First-principles data

Hg2CdTe2Se (space group Cmc21) was studied in r2SCAN, where its cell volume per atom equals 33.3 Å³ per atom.

Cd3O2S (space group Cc) was studied in HSE06, where its magnetization M equals 0.00 μB/atom.

Within HSE06, Cu3NbSe4 (space group I-42m) is found to have a calculated smallest direct band-gap energy E_g,dir of 1.17 eV and a calculated SOC-corrected band gap of 0.88 eV. Measurements on Cu3NbSe4 (P-43m) find a smallest direct gap of 2.45 eV (powder, optical absorption) and a band gap of 2.14 eV (powder, optical absorption).

MgZnS2 (space group P-4m2) was studied in a calculation of effective masses (r2SCAN on HSE06's structure, without spin-orbit coupling), where its direction-averaged hole mass equals 1.14 m₀, its effective hole mass m_h* along the direction of smallest mass equals 1.09 m₀, its effective hole mass m_h* along the direction of largest mass equals 1.27 m₀, its DOS effective mass m_d* for holes equals 3.44 m₀, its splitting between the top two valence bands at the VBM equals 0.00 eV and its minimum splitting between the top two valence bands near the VBM equals 0.00 eV.

Within r2SCAN, BaCdO6Se2 (space group Pnma) is found to have a calculated E_gap of 3.71 eV.

Within the study of adsorption in BEEF-vdW (on RPBE's structures), a (0001)-oriented B4HfTa surface (space group P6/mmm) (slab: large) is found to have a σ_BEEF-vdW(ΔE_ads(H)) of 0.09 eV.

MgBe2N2 (space group P-3m1) was studied in r2SCAN+rVV10, where its formation energy from the elements equals -1.26 eV/atom.

The (310) surface of BaThO3 (space group Pm-3m) was studied in r2SCAN (remark: perhaps lowered by a distortion), where its surface energy γ equals 0.77 J/m^2.

Hf3SnO8 (space group P1) was studied in G0W0@r2SCAN, before the exciton, where its calculated QP gap E_g (G₀W₀, no e–h interaction) equals 5.80 eV.

Within r2SCAN, a (11-23)-oriented IrLa2Ni3 surface (space group R-3m) (NSP calculation) is found to have a work function of 2.55 eV.

Within r2SCAN+U, the (22-1) surface of LaY15Mo16O48 (space group Cm) is found to have a surface energy γ of 1.60 J/m^2.

AuCdCsS2 (space group Cmme) was studied in r2SCAN, where its cell volume per atom equals 28.8 Å³ per atom. Experimentally, it has a volume of 27.93 Å³/atom (diffraction).

a (100)-oriented CaNb2O6 surface (space group Pm-3) was studied in r2SCAN+rVV10 (remark: about 0.8 eV more on a face of like energy; a learned potential puts a cut that couldn't be used 0.11 J/m² lower; the crystal distorts in a learned potential), where its semilocal EA equals 4.59 eV and its ionisation potential from a semi-local functional equals 6.92 eV.

Within r2SCAN, the neutral oxygen vacancy in Ge2Na2O7Zr (space group P-1) (in the oxygen-rich limit) is found to have an energy of formation of 3.81 eV.

Within r2SCAN+rVV10, the neutral selenium vacancy in CaSe2Sn (space group P4/mmm) (in the selenium-rich limit) is found to have an energy of formation of 3.13 eV.

Within r2SCAN+rVV10, Ga2SrTe4 (space group Cccm) is found to have a bulk modulus B of 28 GPa.